Calculated properties

When GaAl₃N₄ (P4̄3m, cubic) (8 GPa) is calculated with CHGNet 0.3.0 (machine-learned potential) (remark: without LO-TO splitting), the highest-frequency Γ mode without LO–TO splitting is 669 cm-1. We ran PBEsol on alpha-LiBO₂ and found that its lattice constant a is 5.847 Å, its length of lattice vector b is 4.368 Å, its c-axis length is 6.405 Å, its D_calc is 2.232 g cm⁻³, its average nearest-neighbour interatomic distance is 1.499 Å and its conventional-cell β is 115.1 degrees. In experiments on it, a = 5.853, b = 4.346 Å (monoclinic, infinite BO2 chains, single crystal, P2_1/c setting, single-crystal XRD, on the paper's own axes) and the density is 2.18 g/cm³. When TaNbO₄ (Pmmm, orthorhombic) (-0.5% axial strain in the [010] direction) is calculated with rVV10, the density of states within about 0.4 eV of the Fermi energy is 0.428 states/eV per atom. We ran PET-OMat-S (machine-learned potential) on SiGe (P3m1, trigonal) and found that its bulk modulus K is 72 GPa. We ran PBE+D3(BJ) on WMoSe₄ (Pmma, orthorhombic) (remark: doubtful) and found that its direction-averaged optical dielectric constant is 13.67 and its directionally averaged long-wavelength refractive index is 3.697. When AlGaSnO₅ (P2/m, monoclinic) is calculated with SevenNet-l3i5 (machine-learned potential), the volume is 12 A^3/atom. When GeSc₄Te₇ (P3̄m1, trigonal) is calculated with WC, the reciprocal of the direction-averaged inverse hole effective mass is 0.384 m0. When K₃LaI₆ (Fm3̄m, cubic) is calculated with PBEsol, the calculated band gap is 3.2 eV. When GaAlN2 (P3m1) (-2.25% uniaxial strain along [0001]) is calculated with PET-OMat-S (machine-learned potential), the lowest q = 0 optical phonon frequency ν_opt (minus sign if imaginary) is 184.3 cm-1. When HfNiPb₅ (P4/mmm, tetragonal) is calculated with TPSS, the density of states within about 0.2 eV of the Fermi energy is 0.652 states/eV per atom. We ran PET-OMat-S+D3(BJ) (machine-learned potential) on CuIn₅S₄Se₄ (Cmm2, orthorhombic) and found that its bulk modulus K is 35 GPa. When B2 MgLa (Pm3̄m, cubic) (-3% equibiaxial strain in (001), other strain components zero) is calculated with PBE+D3(BJ), the density of states within about 0.2 eV of the Fermi energy is 0.939 states/eV per atom, the average Fermi velocity is 4.124 10⁵ m/s and the mean in-plane stress σ_∥ (positive = tensile) is -2.721 GPa. When Sr₂RuHfO₆ (P4/mmm, tetragonal) (8 GPa) is calculated with LAK, the total magnetic moment per atom is 0.2 Bohr magnetons per atom. When rock-salt RbH (Fm3̄m, cubic) is calculated with PBEsol, the reciprocal of the direction-averaged inverse hole effective mass is 0.828 m0. When SnPb2S3 (Immm) (+4.5% biaxial strain in the (001) plane, other dimensions held) is calculated with PET-MAD-S 1.6 (machine-learned potential), the strain-induced change in total energy is 38.48 meV per atom and the mean in-plane stress σ_∥ (positive = tensile) is 4.751 GPa. We ran PET-MAD-S 1.6+D3(BJ) (machine-learned potential) on KAu₃S₂ (C2/m, monoclinic) (remark: doubtful: it relaxed to a cell whose proportions differ from the given one's by over 8%) and found that its bulk modulus K is 34 GPa. When NaCl-type YBi is calculated with MACE-MPA-0 (machine-learned potential), the bulk modulus K is 52 GPa. We ran LDA on ScGaAl2O6 (R3) and found that its lattice constant a is 4.918 Å, its c-axis length is 13.38 Å, its D_calc is 4.702 g cm⁻³, its average nearest-neighbour interatomic distance is 1.887 Å, its minimum first-shell coordination distance d_min of Sc is 2.004 Å and its largest Sc–ligand distance in the first coordination shell is 2.179 Å. When TiSi₂O₆ (C2, monoclinic) is calculated with HSE06, the calculated minimum vertical band gap is 5.969 eV. When Bi₂Sb₂S₃Te₃ (Cm, monoclinic) is calculated with PBE+D3(BJ) (remark: doubtful: the gap is so narrow that the bands may be crossed or inverted), the calculated minimum vertical band gap is 0.119 eV. When W₂GeSiTe₈ (Pmmm, orthorhombic) is calculated with PBEsol, the volume is 29 A^3/atom. We ran PBE on SrAl₂TiO₆ (I4̄2m, tetragonal) and found that its ΔE_f is -2.8 eV/atom. We ran PBE on PbCd4Se5 (Imm2) and found that its largest Se–ligand distance in the first coordination shell is 3.005 Å. We ran PBEsol on Cu3Zn2O5 (R-3m) and found that its D_calc is 7.105 g cm⁻³, its average nearest-neighbour interatomic distance is 2.106 Å, its lattice constant a is 2.985 Å, its c-axis length is 36.46 Å and its average distance from the Cu site to its 6 nearest neighbors is 2.108 Å.